Simulation summary

We ran r²SCAN+rVV10 on Sn8SiC7 (P3m1) (at 2 GPa) and found that its density of states within about 0.4 eV of the Fermi level is 0.248 states/eV per atom.

In the lab, IrGe (Pnma) shows a volume of 15.37 Å³/atom (diffraction). We ran DFT-LDA on IrGe (Pnma) and found that its volume is 15.3 Å³ per atom.

When As2InSe4Cl (C2/m) is calculated with r2SCAN meta-GGA, the energy of formation is -0.33 eV per atom.

We ran PET-OMat-S (machine-learned potential) on TaPd9Ga2 (I4/mmm) (I4/mmm order with 67% unlike pairs) and found that its volume is 15.3 Å³ per atom.

We ran MACE-MPA-0 (machine-learned potential) on CrMo3C2N2 (P3m1) (remark: without LO-TO splitting) and found that its top optical phonon is 661 cm⁻¹.

When Ti3W3Al2C4 (P3m1) (under uniaxial strain of -0.8% in the [0001] direction) is calculated with r2SCAN meta-GGA, the mean transverse strain is 0.206 %.

We ran PET-OMat-S (machine-learned potential) on ordered In0.4Al0.6As0.6Sb0.4 (Imm2) (+0.5% biaxial strain parallel to (001)) and found that its volume is 28.5 Å³ per atom.

We ran r2SCAN meta-GGA on Co2Ir3Al4 (Pmmm) (spins up-up-down) (remark: doubtful) and found that its energy relative to the parallel start is 1.637 meV per Co atom.

When Tl2CuAuI6 (I4/mmm) is calculated with MS2 (remark: doubtful: it includes the strain energy of another functional's geometry), the energy of formation is -0.32 eV per atom.

When 2H-MoTe2 (+3% [11-20]/[0001] shear strain) is calculated with r²SCAN+rVV10, the energy relative to the unstrained cell is 1.290 meV/atom and the shear stress is 0.525 GPa.

We ran r2SCAN meta-GGA on Ge3SeTe2 (Pmmn) (under uniaxial strain of -1.2% in the [100] direction) and found that its longest distance from Te to its first shell of neighbours is 3.108 Å and its mean transverse strain is 0.214 %.

We ran DFT-LDA on YGe2 (I41/amd) and found that its density of states within about 0.2 eV of the Fermi level is 0.323 states/eV per atom.